crystal & symmetry & case & lab value & theory & remark & result \\
\hline
tetragonal Si3C & P-4m2, No. 115 & As_Si (next to 4 Si), doped at 1 in 24, biaxially strained by +1.2% in the (001) plane & - & rev-vdW-DF2 & - & density of states within about 0.4 eV of the Fermi level 0.093 states/eV per atom \\
orthorhombic Ta3CN2(010) slab & Amm2, No. 38 & d_slab = 13.5 Å & - & DFT-PBEsol & - & density of states within about 0.2 eV of the Fermi level 0.387 states/eV per atom \\
rhombohedral TaHfCN & R3m, No. 160 & - & - & DFT-r2SCAN & - & lattice constant a 3.178 Å; lattice constant c 15.66 Å \\
monoclinic In2AuAgN2I2 & C2, No. 5 & - & - & PET-MAD-S 1.6 (machine-learned potential) & - & volume 24 Å³/atom \\
monoclinic Bi2Sb2STe2Se3 & Pm, No. 6 & - & - & PBE+D3 & doubtful: the gap is so narrow that the bands may be inverted & electron effective mass 0.15 m_e \\
InAl3B2As6 & P1 & - & - & HSE06@PBE & - & calculated band gap 1.0 eV \\
CaCl2-type CaBr2 & - & - & volume 32.74 Å³/atom (diffraction) & DFT-PBEsol & - & volume 32 Å³/atom \\
Zn4TeSSe2 & Pm & - & - & PW91 & - & calculated band gap 0.7 eV \\